NaNbO3 (Pmc21): theory against experiment

Volume: calculated: r2SCAN meta-GGA 11.89 Å³/atom; GGA-PBE 12.33 Å³/atom; r2SCAN+rVV10 11.71 Å³/atom | measured: 12.28 Å³/atom (diffraction)
Band gap: calculated: r2SCAN+rVV10 2.86 eV; r2SCAN meta-GGA 2.89 eV; HSE06 hybrid DFT 3.84 eV; GGA-PBE 2.47 eV; DD-r2SCANH with spin-orbit coupling 4.52 eV | measured: 3.52 eV (orthorhombic perovskite, powder, UV-vis diffuse reflectance)